Formula; Symmetry; Case; Functional; Remark; Result; experimental value
HgMg₃S₄; Cmmm, No. 65; -; r2SCAN; -; electron effective mass m* 0.25 mₑ; -
half-Heusler GeInLi; -; -; LDA; -; mean atomic volume 20 Å³/atom; -
NbTi5C6; P-3m1; -; HSE06; doubtful: it includes the strain energy of another functional's geometry; heat of formation -1.0 eV/atom; -
CsAgC2; P42/mmc; -; r2SCAN; -; "unit-cell parameter a 5.276 Å; c 8.697 Å; ρ 3.632 g/cc; nearest-neighbor distance averaged over all atoms 1.993 Å; avg. NN distance (C) 1.240 Å"; a = 5.247 Å
BeMg₃N₂O; P4/mmm, No. 123; -; LDA; doubtful; directionally averaged hole effective mass (harmonic mean) 1.207 mₑ; -
sulvanite-type Cu₃Te₄V; -; -; PBEsol; without LO-TO splitting; maximum zone-center phonon frequency (no LO-TO splitting) 289 cm-1; -
P₂Ru₂Y; I4/mmm, No. 139; -; HSE06; without LO-TO splitting; maximum zone-center phonon frequency (no LO-TO splitting) 436 cm-1; -
CaCdGaSr; F4̄3m, No. 216; -; HSE06; -; mean atomic volume 29 Å³/atom; -
B₂BaO₆Sc; R3̄, No. 148; -; PBEsol+U; -; electronic DOS in a window of about ±0.2 eV centered on the Fermi energy 0.540 states/eV per atom; -
bct Si; I4/mmm, No. 139; +1.5% uniaxial strain along [001], other dimensions held; spline MEAM (force field); -; "E_strained − E_unstrained 3.015 meV atom⁻¹; uniaxial normal stress (compression negative) 3.018 GPa"; -
BiEr₂N₂; I4/mmm, No. 139; on the lattice of Er2BiO2; LDA+U; -; magnetization M 1.1 μB per atom; -
FePt₂Sc; C2/m, No. 12; -; HSE06; -; "electronic DOS in a window of about ±0.4 eV centered on the Fermi energy 0.264 states/eV per atom; spin polarization near the Fermi level -43.13 %; largest local magnetic moment (spin contribution) 3.363 μ_B"; -
AtBa₂CsO₆; R3̄, No. 148; -; r2SCAN; -; "ρ 5.989 g/cc; nearest-neighbor distance averaged over all atoms 2.222 Å; unit-cell parameter a 6.713 Å; c 15.21 Å; mean bond length between the Cs site and its 6 nearest neighbours 2.920 Å"; -
K₂Li₂O₄Pt; C2/m, No. 12; -; LDA; -; calculated band-gap energy 1.2 eV; -
GaAs; P42/mnm; +1.2% biaxial strain in the (001) plane; r2SCAN+D4; -; "E_strained − E_unstrained 2.914 meV atom⁻¹; half-trace of the in-plane stress tensor (compression negative) 1.600 GPa"; -
AuPt₂Zn₃; P4/mmm, No. 123; at 1.5 GPa; MACE-MPA-0 (machine-learned potential); -; lowest zone-center optical phonon frequency (negative if imaginary) 46.38 cm-1; -